Calculated properties

With HSE, we obtain for CaNiCl6 (R-3) an elastic stiffness coefficient c33 of 52.06 GPa, an elastic stiffness coefficient c44 of 17.76 GPa, a longitudinal wave velocity of the polycrystalline aggregate of 3.907 km s⁻¹, a shear sound speed (polycrystalline) of 2.167 km s⁻¹ and a θD from elastic constants of 250.6 K.
With r²SCAN, we obtain for Pd3FePt4 (P4/mmm) an E_f of -0.15 eV atom⁻¹.
With PBEsol+DMFT, we obtain for MnFe3PtNi3 (P-4m2) a largest screened d-shell local moment in the paramagnetic phase of 2.796 μ_B and a max. d-shell μ_inst of 3.186 μ_B.
Calculations on Ne (Fm-3m, no. 225) with r2SCAN+D3(BJ) yield a me* of 0.76 mₑ. In experiments on Ne (solid, Fm-3m), the electron mass is 0.5 m_e (from Wannier series of Xe impurity, impurity exciton spectra).
With r²SCAN, we obtain for Ga6AsP5 (C222, no. 21) (remark: doubtful) a me* of 0.42 mₑ.
With GGA-PBEsol, we obtain for a 2D form of AlSe (-2% equibiaxial in-plane strain) a calculated smallest valence-to-conduction band gap at the same k-point of 2.664 eV.
Calculations on AlRu5Ti4 (P4/mmm, no. 123) with GGA-PBEsol yield a volume of 13.9 Å³/atom.
Calculations on VRh (Pmma) with r²SCAN yield a crystallographic density Dx of 9.514 g cm⁻³, a mean nearest-neighbor separation of 2.595 angstrom, an a-axis lattice constant of 4.285 angstrom, a cell parameter along the b axis of 2.709 angstrom, a c-axis lattice parameter of 4.627 angstrom and a V-site bond length averaged over the 12 nearest neighbours of 2.670 angstrom.
With r2SCAN+D3(BJ)-ATM, we obtain for InRuMg (Amm2, no. 38) a DOS within ~0.2 eV of EF of 0.372 states/eV per atom.
Calculations on ZnHg3Mg2S6 (P3m1, no. 156) with PET-OMat-S (machine-learned potential) yield an elastic stiffness coefficient c44 of 16.88 GPa, a ν (Hill average) of 0.344, a longitudinal wave velocity of the polycrystalline aggregate of 3.902 km s⁻¹, a shear sound speed (polycrystalline) of 1.901 km s⁻¹ and a θD from elastic constants of 218.9 K.
With r2SCAN+rVV10, we obtain for Sb4S3Te3 (Cm, no. 8) a me* of 0.35 mₑ.
With HSEsol, we obtain for InPd6 (R-3, no. 148) (in the Au6In lattice) a calculated VBM–CBM gap of 0.00 eV.
Calculations on NbLaO4 (I4_1/amd, no. 141) with WC yield a volume of 16.4 Å³/atom. In experiments on NbLaO4 (C2/c), the volume is 13.85 Å³/atom (diffraction).
With GGA-PBEsol, we obtain for Pd3Co2Fe2 (R3m, no. 160) a DOS within ~0.2 eV of EF of 1.140 states/eV per atom, a spin polarization near the Fermi level of -65.39 % and a maximum atom-resolved spin moment of 2.822 μ_B.
With GGA-PBEsol, we obtain for MgAuSb (F-43m) (+2% biaxial strain in the (001) plane, other dimensions held) a minimum optical phonon frequency ω_min at the Γ point (imaginary modes negative) of 111.6 1/cm.
With HSE, we obtain for Pu4SeS3 (Pm-3m, no. 221) (under biaxial strain of +2.4% in the (001) plane) a calculated VBM–CBM gap of 0.00 eV.